Be2SSe (space group P-4m2, tetragonal) (+1% biaxial strain in the (100) plane) was studied in PBEsol0, where its computed band-gap energy equals 3.95 eV.

Experiment gives CuInTe2 (I-42d) a band gap of 0.93 eV (polycrystal, 295 K, diffuse reflectance). Within r2SCAN meta-GGA, chalcopyrite CuInTe2 is found to have a computed band-gap energy of 0.43 eV.

Within SOGGA11-X, Ga2MgS2SeTe (space group P1, triclinic) is found to have a computed smallest direct gap of 4.572 eV.

Hf5Sc3In (space group Fmm2) was studied in DFT-LDA, where its computed band-gap energy equals 0.00 eV.

Within DFT (PBEsol), Ag2Mg2P4Sr3 (space group P-3m1, trigonal) is found to have a cell volume per atom of 22.7 Å³/atom.

CaNi3 (space group R-3m, rhombohedral) was studied in PBEsol+DMFT, where its computed band-gap energy equals 0.00 eV.

Within RPA@r2SCAN, BiGaO6Se (space group P312, trigonal) is found to have a ΔE_f of -1.28 eV/atom.

Si4TaTi2W (space group Pmm2, orthorhombic) was studied in DFT (PBEsol), where its cell volume per atom equals 14.8 Å³/atom.

InNbPb (space group Cmcm, orthorhombic) (on the lattice of NbInSn) was studied in PET-OMAD-S (machine-learned potential), where its frequency of the lowest Γ-point optical mode (negative values denote imaginary frequencies) equals 63.34 cm⁻¹.

AlAuGaMg4Pt3 (space group P1, triclinic) was studied in r2SCAN+SOC, where its mean density of states in a window of roughly ±0.4 eV centred on E_F equals 0.300 states/eV per atom and its ΔE_mix vs. C2 Mg4Pt3AuGa2 and C2 Mg4Pt3AuAl2 equals -0.823 meV per atom.

Within PET-OMAD-S (machine-learned potential), AsAu3Te4 (space group I-42m, tetragonal) (+2.25% biaxial strain in the (001) plane) is found to have a frequency of the lowest Γ-point optical mode (negative values denote imaginary frequencies) of 15.19 cm⁻¹.

Within MS1, Ag3CaGa (space group I4mm, tetragonal) is found to have a cell volume per atom of 21.0 Å³/atom.

Within PET-OMat-S+D3(BJ) (machine-learned potential), Al3NP2 (space group P3m1) (-1% biaxial strain in the (0001) plane) is found to have an E_strained − E_unstrained of 2.043 meV per atom and an average in-plane stress (σ_xx + σ_yy)/2 (tensile > 0) of -1.954 GPa.

HfNi6Sn (space group P4/mmm) was studied in r2SCAN+SOC, where its cell volume per atom equals 12.5 Å³/atom.

Within DFT (PBEsol), Mg4O5Zn (space group Immm, orthorhombic) (-1% biaxial strain in the (010) plane) is found to have an E_strained − E_unstrained of 2.100 meV per atom and an average in-plane stress (σ_xx + σ_yy)/2 (tensile > 0) of -3.394 GPa.

Al4Au4LaSc2Y (space group C2/m, monoclinic) was studied in vdW-DF2, where its ΔE_f equals -0.76 eV/atom.